Computed values

Compound; Space group; experiment; Functional; Remark; Highest phonon wavenumber at q = 0 (without LO–TO splitting) [cm-1]
InZrCl4F; #12; -; r2SCAN+rVV10; without LO-TO splitting; 433
CsPdTlP2; #63; -; r2SCAN+rVV10; without LO-TO splitting; 501
CaPb2F6; P-3m1; -; DFT (r2SCAN); without LO-TO splitting; 372
potassium selenocyanate; #160; KSeCN (P21/c): highest zone-centre phonon 2074 cm⁻¹ (powder, Raman); r2SCAN+rVV10; without LO-TO splitting; 2103
Pb5Re2O12; P-1; -; r2SCAN+rVV10; without LO-TO splitting; 1001
lead scandium antimonate; #146; -; DFT (r2SCAN); without LO-TO splitting; 765
ScZn3P3; #160; -; DFT (r2SCAN); without LO-TO splitting; 374
LiTl4F5; I4/m; -; DFT (r2SCAN); without LO-TO splitting; 441
RuPdP4; #4; -; r2SCAN+rVV10; without LO-TO splitting; 491
CsSbB6O12; #146; -; r2SCAN+rVV10; without LO-TO splitting; 1518
TlLuF6; #148; -; DFT (r2SCAN); without LO-TO splitting; 567
Cs2PtTe2; #71; -; r2SCAN+rVV10; without LO-TO splitting; 180
SrMg2Se3; #36; -; DFT (r2SCAN); without LO-TO splitting; 294
antimony selenoiodide; #156; SbSeI (Pnma): highest zone-centre phonon 207 cm⁻¹ (film, Raman); DFT (r2SCAN); without LO-TO splitting; 196
La2SnSe4; #24; -; r2SCAN+rVV10; without LO-TO splitting; 174
SrCaZr2O6; #31; -; DFT (r2SCAN); without LO-TO splitting; 778